Simulation summary

| Formula | Space group | Case | Method | Remark | Result | experiment |
|---|---|---|---|---|---|---|
| In5P3As2 | I-4m2 | - | PBE | - | elastic constant C44 37.25 GPa; Poisson's ratio (Hill average) 0.278; Vickers hardness (empirical estimate) 4.284 GPa; longitudinal speed of sound in a polycrystal 4.338 km/s; transverse speed of sound in a polycrystal 2.406 km/s; elastic Debye temperature 263.8 K | - |
| In3P2As | Cm | Cm order with 39% unlike pairs | LDA | doubtful: it includes the strain energy of another functional's geometry | energy relative to the Cm order with 50% unlike pairs 1.474 meV/atom | - |
| CdZnTe2 | R3m | at 1 GPa | mBJ | - | calculated band gap 1.84 eV | - |
| ordered Cd0.75Zn0.25Te0.5Se0.5 | Cmm2 | +1.5% uniaxial strain along [010] | PBEsol | - | calculated smallest direct gap 0.517 eV | - |
| Ni2Al3 | R-3m | +2% uniaxial strain along [0001], other dimensions held | PBE | - | density of states within about 0.2 eV of the Fermi level 0.655 states/eV per atom; energy relative to the unstrained cell 3.445 meV/atom; uniaxial stress, positive in tension 3.579 GPa | - |
| wurtzite MgO | - | - | PBEsol | - | volume 11.9 Å³ per atom | MgO (Fm-3m): volume 9.35 Å³/atom (300 K, diffraction) |
| ordered Ta0.5Nb0.5N | Ama2 | +1.6% biaxial strain in the (100) plane, other dimensions held | MACE-MPA-0 (machine-learned potential) | - | energy relative to the unstrained cell 16.02 meV/atom; mean in-plane stress, positive in tension 14.16 GPa | - |
| Ru3Nb2N5 | R-3m | on the lattice of Ti3Nb2N5 | r²SCAN | - | density of states within about 0.2 eV of the Fermi level 0.401 states/eV per atom; spin polarisation near the Fermi level -24.43 %; largest spin moment on one atom 1.349 μB | - |
| TiVO4 | Pmc21 | - | HSE03 | - | largest spin moment on one atom 1.045 μB | - |
| cubic perovskite RbZnF3 | Pm-3m | - | PBEsol | - | calculated smallest direct gap 5.163 eV | - |
| zircon VLuO4 | - | +3% uniaxial strain along [001] | r²SCAN | - | lowest optical phonon at the zone centre (negative if imaginary) 97.85 cm⁻¹ | - |
| cubic ZrCaO3 | Pm-3m | at 1.5 GPa | PBE0@PBE | - | calculated band gap 5.96 eV | - |
| double perovskite MoVSr2O6 | - | - | PBEsol | not the ground state; doubtful | lowest optical phonon at the zone centre (negative if imaginary) 85.29 cm⁻¹ | - |
| CuCoY | Imma | - | PBE | - | formation energy -0.16 eV per atom | - |
| TiTaN2 | P-6 | - | PBE | - | density of states within about 0.4 eV of the Fermi level 0.369 states/eV per atom | - |
| NbTaN | Cm | -1.6% biaxial strain in the (001) plane | PBEsol | - | longest distance from Ta to its first shell of neighbours 2.136 Å; strain normal to the (001) plane 1.409 % | - |
| Al2MnO4 spinel | - | - | LDA+U | doubtful | hole mass (harmonic mean over directions) 1.658 m_e | - |
| Hg3Zn2Se2Te3 | R3m | - | Stillinger-Weber (force field) | without LO-TO splitting | highest zone-center phonon 296 cm⁻¹ | - |
| ordered Hf0.5Zr0.5O2 | Pc | at 4 GPa | PBE | doubtful | hole mass (harmonic mean over directions) 2.537 m_e | - |
| MgZn4O5 | R3m | -0.5% biaxial strain in the (0001) plane | SevenNet-0 (machine-learned potential) | - | energy relative to the unstrained cell 0.448 meV/atom; mean in-plane stress, positive in tension -1.161 GPa | - |
| NaAu2 | Fd-3m | -1% biaxial strain in the (001) plane | PBE | - | volume 20.7 Å³ per atom | unstrained NaAu2 (Fd-3m): volume 20.16 Å³/atom (diffraction) |
| NiBr2 | R-3m | +2.4% biaxial strain in the (0001) plane | PBE+D3(BJ) | - | magnetic moment 0.67 μB per atom | - |
| ordered Sn0.5Si1.5GeC | Pmm2 | - | PBEsol | - | volume 16.3 Å³ per atom | - |
| KAsO2 | Pbcm | - | PBEsol | - | lattice constant a 7.160 Å; lattice constant b 7.389 Å; lattice constant c 5.417 Å; density 3.384 g/cm³; mean distance to the nearest neighbour 1.978 Å; shortest distance from As to its first shell of neighbours 1.711 Å | a = 7.151, b = 7.48, c = 5.392 Å (crystal structure determination, on the paper's own axes) |